Simulation summary

* O2Ti5 (C2/m, No. 12): r2SCAN+rVV10 E_form -1.75 eV per atom
* K4MnO4 (P-1, No. 2): r2SCAN meta-GGA E_form -1.72 eV per atom
* Cu2In2S5Zn (Cm, No. 8): HSE06+D3 E_form -0.68 eV per atom
* SrAg (Cmcm): revTPSS E_form -0.20 eV per atom
* I3NdY (C2/m, No. 12): r2SCAN+rVV10 E_form -1.34 eV per atom
* Au2TiIn (Fm-3m): r2SCAN meta-GGA E_form -0.34 eV per atom
* CdS2Zn (P-4m2, No. 115): r2SCAN meta-GGA E_form -0.88 eV per atom
* Mg3BN3 (P63cm), no spin: r2SCAN meta-GGA E_form -1.04 eV per atom
* Cs2Ga3Mg5 (I4/mmm, No. 139): r2SCAN meta-GGA E_form -0.10 eV per atom
* Rb2NaCuF6 (Fm-3m): r2SCAN+U E_form -2.58 eV per atom
* Li2CoTi3(PO4)6 (R3): r2SCAN+U E_form -2.59 eV per atom
* CGeTi2 MAX phase (P63/mmc, No. 194): r2SCAN meta-GGA E_form -0.89 eV per atom
* Ca2SnSiAs4 (I-4): HSEsol E_form -0.61 eV per atom
* CSbTi2 (P63/mmc, No. 194): r2SCAN meta-GGA E_form -0.77 eV per atom
* barium silicofluoride (BaSiF6) (R-3m, No. 166): r2SCAN meta-GGA E_form -3.84 eV per atom; vs expt.: formation enthalpy = -2952 kJ/mol (standard-value table reproduced from Lange's Handbook)
* Ge3Te4 (Cmmm): r2SCAN meta-GGA E_form 0.04 eV per atom
* AlLu3O6 (R-3, No. 148): r2SCAN meta-GGA E_form -3.71 eV per atom
* KZrSnF7 (Pmna): PBE0 E_form -3.30 eV per atom
* antifluorite Rb2S (Fm-3m): HSEsol E_form -1.12 eV per atom; vs expt.: formation enthalpy = -362 kJ/mol, or -1.25 eV/atom (298 K, thermochemical tables)
* N8Ti7Zr (Fm-3m, No. 225): r2SCAN meta-GGA E_form -1.91 eV per atom
* Ba9CN10Nb2O (P-1, No. 2): r2SCAN+rVV10 E_form -1.30 eV per atom
* Ag2O2Sr (I41/amd, No. 141): r2SCAN meta-GGA E_form -1.28 eV per atom
* Fe7Ni2 (P-3m1, No. 164): r2SCAN meta-GGA E_form -0.04 eV per atom
* ruthenium monophosphide (RuP) (Pnma, No. 62): r2SCAN meta-GGA E_form -0.63 eV per atom
* BFeMo (Pnma, No. 62): r2SCAN meta-GGA E_form -0.33 eV per atom
* HfO2 (Pbcn): r2SCAN+rVV10 E_form -3.83 eV per atom; vs expt.: HfO2 (phase not stated): formation enthalpy = -271.1 kcal/mol (298 K)
* zinc-blende ZnSe (F-43m): r2SCAN meta-GGA E_form -0.85 eV per atom; vs expt.: formation enthalpy = -163 kJ/mol (stilleite)
* CaCl2N2Sr3 (Cm, No. 8): optB86b-vdW E_form -1.69 eV per atom
* O9Ta3Y (P21/m, No. 11): HSE06 hybrid DFT E_form -3.15 eV per atom
* AgAsIn2Se2 (I-4m2, No. 119): r2SCAN+rVV10 E_form -0.44 eV per atom
* O7Sc5 (C2/m, No. 12): r2SCAN meta-GGA E_form -3.69 eV per atom
* Ir2MgSi2 (I4/mmm, No. 139): r2SCAN meta-GGA E_form -0.70 eV per atom